Calculated properties

tetragonal Cd₂SrGe₂ (space group I4/mmm) by SevenNet-l3i5 (machine-learned potential) -> formation energy -0.32 eV/atom
SrGeSe3 (space group R32) by r²SCAN (remark: doubtful) -> density of states within about 0.2 eV of the Fermi level 0.131 states/eV per atom
double perovskite RuLa₂LiO₆, -1.5% (100) biaxial strain by GGA-PBE (remark: not the ground state) -> lattice constant a 5.572 Å, lattice constant b 5.690 Å, lattice constant c 9.471 Å, density 6.464 g/cm³, mean distance to the nearest neighbour 2.064 Å, shortest distance from Ru to its first shell of neighbours 1.960 Å [experiment: RuLa2LiO6 (P21/c): a = 5.553, b = 5.601 Å (295 K, powder X-ray diffraction, on the paper's own axes)]
TaNbN2 (space group P-6m2) by GGA-PBE -> formation energy -1.17 eV/atom
cubic copper (Cu) (space group Fm-3m) by GGA-PBE -> density of states within about 0.2 eV of the Fermi level 0.293 states/eV per atom, mean Fermi velocity 11.26 10⁵ m/s, shear modulus (Hill average) 53.27 GPa, Young's modulus (Hill average) 142.4 GPa, elastic constant C11 179.8 GPa, elastic constant C12 128.7 GPa [experiment: shear modulus = 46.4 GPa (fcc), Young's modulus = 130 GPa (fcc, 298 K), C11 = 168.4 GPa (fcc), C12 = 123 GPa (fcc, single crystal, 298 K)]
InAl5N6 (space group P3m1), +3.6% shear strain between [0001] and [11-20] by GGA-PBEsol -> electron effective mass 0.36 m_e
bcc niobium metal by GGA-PBEsol -> bulk modulus 184 GPa [experiment: bulk modulus = 169 GPa (bcc)]
trigonal PtTiHfSe₆ (space group P3m1), under biaxial strain of +4.5% in the (0001) plane, other dimensions fixed by LDA -> calculated band gap 0.00 eV
rhombohedral W₂Ta₅C₇ (space group R-3m), uniaxial strain ∥ [1-100]: +2%, transverse dimensions constant by GGA-PBE -> density of states within about 0.4 eV of the Fermi level 0.373 states/eV per atom, energy relative to the unstrained cell 7.466 meV/atom, uniaxial stress, positive in tension 10.59 GPa
trigonal TiWS₂Se₂ (space group P3m1) by GFN1-xTB (tight binding) (remark: doubtful: it relaxed to a cell whose proportions differ from the given one's by over 8%) -> density of states within about 0.2 eV of the Fermi level 0.583 states/eV per atom
GeSi3 (space group P-4m2), +2% biaxial strain in the (100) plane by GGA-PBE (remark: without LO-TO splitting) -> highest zone-center phonon 467 cm-1 [experiment: Si0.75Ge0.25 (diamond-type random alloy, Fd-3m): highest zone-centre phonon = 502 cm⁻¹ (film, 300 K, Raman scattering)]
trigonal GeSi₃O₈ (space group P312) by r²SCAN -> density 2.440 g/cm³, mean distance to the nearest neighbour 1.623 Å, lattice constant a 5.065 Å, lattice constant c 17.45 Å
monoclinic Zn₂MgO₃ (space group C2/m), under biaxial strain of +1.5% in the (001) plane, other dimensions fixed by GGA-PBEsol -> electron effective mass 0.22 m_e
cubic manganese monosulfide (MnS) (space group Fm-3m) by HSEsol (remark: not the ground state) -> magnetic moment 2.48 μB/atom
hexagonal iron palladium (FePd) (space group P6₃/mmc), +2% (0001) biaxial strain by GGA-PBEsol -> volume 13.6 Å³/atom
tetragonal scandium orthoniobate (ScNbO₄) (space group I-4m2) by GGA-PBEsol -> lattice constant a 3.925 Å, lattice constant c 10.14 Å, density 4.293 g/cm³, mean distance to the nearest neighbour 1.986 Å
tetragonal Al₆GaBAs₈ (space group P-42m) by GGA-PBE -> volume 22.2 Å³/atom
orthorhombic NiCrBaO₄ (space group Pmmn) by PBE+U -> formation energy -2.13 eV/atom
EuMg2Bi2 (space group P-3m1) by GGA-PBEsol -> density 6.830 g/cm³, mean distance to the nearest neighbour 2.998 Å, lattice constant a 4.766 Å, lattice constant c 7.644 Å, mean distance from the Eu site to its 6 nearest neighbours 3.317 Å [experiment: a = 4.772, c = 7.848 Å (trigonal CaAl2Si2-type, 300 K, powder XRD)]
monoclinic ZnPdSr₂Si₆ (space group Cm), external pressure of 15 GPa by GGA-PBE -> density of states within about 0.2 eV of the Fermi level 0.218 states/eV per atom
hexagonal Nb₂Ba₄O₉ (space group P6₃/m), +1.6% (0001) biaxial strain by GGA-PBEsol -> lattice constant a 6.149 Å, lattice constant c 16.23 Å, density 5.495 g/cm³, mean distance to the nearest neighbour 2.152 Å, shortest distance from O to its first shell of neighbours 1.891 Å, longest distance from O to its first shell of neighbours 2.161 Å
monoclinic VTiHfN₃ (space group C2) by GGA-PBE -> magnetic moment 0.18 μB/atom
trigonal Al₂CaSi₂ (space group P-3m1), +3% (0001) biaxial strain by PBEsol+D3 -> volume 21.1 Å³/atom [experiment: unstrained Al2CaSi2 (P-3m1): volume = 21.11 Å³/atom (diffraction)]
LiSbSe2 (space group R-3m) by GW (G₀W₀@PBE) -> calculated band gap 1.00 eV